Calculations on TaNb3AsBi3 (Pmm2) (-2.4% uniaxial strain along [010]) with HSE yield a computed electronic band gap of 0.00 eV.
With vdW-DF3-opt2, we obtain for PdNb₂Ti₃ (P4/mmm) a computed electronic band gap of 0.00 eV.
With HSE, we obtain for CrSi (P213) a computed electronic band gap of 0.00 eV. In experiments on it, the band gap is 0 eV (metallic, no gap).
With rVV10, we obtain for fluorite-type cobalt disilicide (-3% [111] uniaxial strain, lateral dimensions fixed) a computed electronic band gap of 0.00 eV.
Calculations on NbCu5 (F-43m) with HSE yield a computed electronic band gap of 0.00 eV.
With HSE, we obtain for Al2BP3 (Imm2) (+1.5% biaxial strain in the (001) plane) a computed electronic band gap of 1.58 eV.
With GW (G0W0@HSE06), we obtain for HfSSe (P21/m) a computed electronic band gap of 1.84 eV.
With RS-DDH, we obtain for In5Ga2P5As2 (R3m) a computed electronic band gap of 0.71 eV.
With r2SCAN+SOC, we obtain for dibarium nitride (P4/nmm) a computed electronic band gap of 0.00 eV. In experiments on Ba2N (R-3m), the band gap is 0 eV (metallic, no gap).
Calculations on GaAl₃As₂BiSb (Cm) with HSE yield a computed electronic band gap of 0.66 eV.
With PBE0-1/3, we obtain for AlTaO4 (F-43m) a computed electronic band gap of 7.98 eV.
Calculations on AuGdSTe (R-3m) with rVV10 yield a computed electronic band gap of 0.00 eV.
With MS2, we obtain for LiC2O2 (C2/m) a computed electronic band gap of 2.77 eV.
Calculations on sodium lanthanum titanate (R3) with r²SCAN yield a computed electronic band gap of 2.71 eV.
With DD-r2SCANH, we obtain for barium nitride hydride (P-3m1) a computed electronic band gap of 2.64 eV.
With r2SCAN-L, we obtain for VCrIr3Mn3 (P-6m2) (+2% uniaxial strain along [11-20]) a computed electronic band gap of 0.00 eV.
With HSE, we obtain for Na₄OBrI (I4mm) a computed electronic band gap of 3.54 eV.
With r2SCAN50, we obtain for Ag2HgSnTe4 (I-42m) a computed electronic band gap of 2.51 eV.
Calculations on antimonselite (antimony selenide) with evGW0@r2SCAN yield a computed electronic band gap of 1.41 eV. Measurements on Sb2Se3 (Pnma) find a band gap of 1.2 eV (orthorhombic).
With HSE, we obtain for Y₃O (P6₃22) (lattice fixed to that of Sc₃O) a computed electronic band gap of 0.00 eV.
With HSE, we obtain for Cr₃VSe₅S (P1) a computed electronic band gap of 0.49 eV.
With N12, we obtain for AlRuIrTa (R3m) a computed electronic band gap of 0.00 eV.
Calculations on NaZr2PTe2 (R-3m) with r²SCAN yield a computed electronic band gap of 0.00 eV.
Calculations on Al₂Ga₃N₃As₂ (R3m) with HSE yield a computed electronic band gap of 0.00 eV.